Computed values

With PET-OMat-S (machine-learned potential), we obtain for TaVCrC [P-3m1] (remark: without LO-TO splitting) a highest zone-center phonon of 653 cm-1.
Calculations on InGaP2 [R3m] (on the lattice of InGaAs2) with DFT-PBEsol (remark: without LO-TO splitting) yield a highest zone-center phonon of 299 cm-1. When unstrained InGaP2 (alloy, F-43m) is measured, the highest zone-centre phonon is 372 cm⁻¹ (infrared transmission).